Calculations on Fe3Pt2Ni (space group P4/mmm) with HISS yield a total magnetic moment per atom of 1.85 Bohr magnetons per atom.
With r²SCAN+rVV10, we obtain for Fe₂Nb₂O₇(110) (space group No. 12) (d_slab = 10.0 Å) a total magnetic moment per atom of 0.73 Bohr magnetons per atom.
With r²SCAN+rVV10, we obtain for inverse Heusler Fe₂CoGe a total magnetic moment per atom of 1.44 Bohr magnetons per atom. Experiment gives it a saturation moment per atom of 1.35 μB (polycrystal, 5 K, SQUID magnetometry at 5 T).
Calculations on MnCo₃Al₄(110) (space group No. 123) (d_slab = 4.0 Å) with DFT-r2SCAN yield a total magnetic moment per atom of 0.91 Bohr magnetons per atom.
Calculations on K₂NaCrH₆ (space group No. 225) with DFT-PBEsol yield a total magnetic moment per atom of 0.30 Bohr magnetons per atom.
With r²SCAN+rVV10, we obtain for the (010) surface of MnAlB (space group C2/m) (8.7 Å film) a total magnetic moment per atom of 0.43 Bohr magnetons per atom.
Calculations on a (101̄0) thin film of RuCoCu (~9 Å thick, outermost Cu replaced by Pd) with DFT-r2SCAN yield a total magnetic moment per atom of 0.94 Bohr magnetons per atom.
Calculations on Sc₂CoIn (space group No. 123) with N12 yield a total magnetic moment per atom of 0.16 Bohr magnetons per atom.
Calculations on CoPt(101̄0) (space group No. 164) (d_slab = 9.2 Å) with DFT-PBEsol (remark: doubtful: the cells may differ in a second way, such as a distortion that only some of them made, so their differences needn't come from the stated change) yield a total magnetic moment per atom of 1.07 Bohr magnetons per atom.
Calculations on the (11-20) surface of CrWCN (space group P3m1) (4.2 Å film) with SCAN+rVV10 yield a total magnetic moment per atom of 0.25 Bohr magnetons per atom.
Calculations on BaPbUCoO6 (space group F-43m) with DFT-PBEsol yield a total magnetic moment per atom of 0.30 Bohr magnetons per atom.
Calculations on MnSi₂ (space group No. 139) with PBEsol+SOC yield a total magnetic moment per atom of 0.30 Bohr magnetons per atom.
Calculations on U₂Co₂Al(100) (space group No. 127) (d_slab = 10.5 Å) with DFT-PBEsol yield a total magnetic moment per atom of 0.33 Bohr magnetons per atom.
With r²SCAN0, we obtain for SrFe₂O₆ (space group No. 162) a total magnetic moment per atom of 0.67 Bohr magnetons per atom.
With DFT-PBEsol, we obtain for a (101̄0) thin film of CoPd (around 9 Å thick, {211} surface in the parent cubic setting) a total magnetic moment per atom of 1.05 Bohr magnetons per atom.
Calculations on LaCr₂P₂(101) (space group No. 139) (d_slab = 7.1 Å) with r²SCAN+SOC yield a total magnetic moment per atom of 0.90 Bohr magnetons per atom.
With DFT-r2SCAN, we obtain for Ti₃CoZn₂(101) (space group No. 123) (d_slab = 11.5 Å) (remark: doubtful) a total magnetic moment per atom of 0.27 Bohr magnetons per atom.
With HSEsol, we obtain for the (100) surface of CaMnF6 (space group C2/m) (3.9 Å film) a total magnetic moment per atom of 0.38 Bohr magnetons per atom.
Calculations on the (001) surface of FeRh2Al8 (space group Immm) (10.7 Å film) with DFT-r2SCAN (remark: not the ground state) yield a total magnetic moment per atom of 0.09 Bohr magnetons per atom.
Calculations on a (101̄0) thin film of La₆GaSb₂ (~15 Å thick, indexed on the ordered crystal's axes, outermost La replaced by Ce) with DFT-PBEsol yield a total magnetic moment per atom of 0.32 Bohr magnetons per atom.
With HSE12, we obtain for α-TeVO₄ (space group No. 14) a total magnetic moment per atom of 0.17 Bohr magnetons per atom.
Calculations on CoNi₃Al₃(100) (space group No. 44) (d_slab = 4.0 Å) with DFT-PBEsol yield a total magnetic moment per atom of 0.22 Bohr magnetons per atom.
With HISS, we obtain for MnFeAu4Ag12 (space group P-1) a total magnetic moment per atom of 0.46 Bohr magnetons per atom.
With SCAN+rVV10, we obtain for DyCuSi (space group P63/mmc) a total magnetic moment per atom of 1.66 Bohr magnetons per atom.
Calculations on Co₃Si(100) (space group No. 59) (d_slab = 7.9 Å) with DFT-r2SCAN yield a total magnetic moment per atom of 1.18 Bohr magnetons per atom.
With DFT (LDA), we obtain for HfNbMn₂ (space group No. 123) a total magnetic moment per atom of 0.00 Bohr magnetons per atom.
Calculations on Mo₂CoNi(100) (space group No. 139) (d_slab = 5.5 Å) with SCAN+rVV10 (remark: doubtful) yield a total magnetic moment per atom of 0.21 Bohr magnetons per atom.
Calculations on Cs₂OsCl₆(111) (space group No. 225) (d_slab = 11.7 Å) with DFT-PBEsol yield a total magnetic moment per atom of 0.22 Bohr magnetons per atom.
Calculations on a free-standing 2D crystal of VSnS₄ (space group No. 12) (layer number N = 1) with DFT (LDA) yield a total magnetic moment per atom of 0.11 Bohr magnetons per atom.
Calculations on LaCoGeN(100) (space group No. 129) (d_slab = 3.8 Å) with DFT-r2SCAN yield a total magnetic moment per atom of 0.25 Bohr magnetons per atom.
Calculations on Co₂Pd₃Ni₄ (space group No. 12) with DFT-PBEsol yield a total magnetic moment per atom of 0.82 Bohr magnetons per atom.
Calculations on a (110) film of Co2Pt (about 7 Å thick ({100} on the underlying cubic axes), with Fe for the outermost Co) with DFT-HSE06 (remark: doubtful: the cells may be in different spin or electronic states, so their differences needn't come from the stated change) yield a total magnetic moment per atom of 1.91 Bohr magnetons per atom.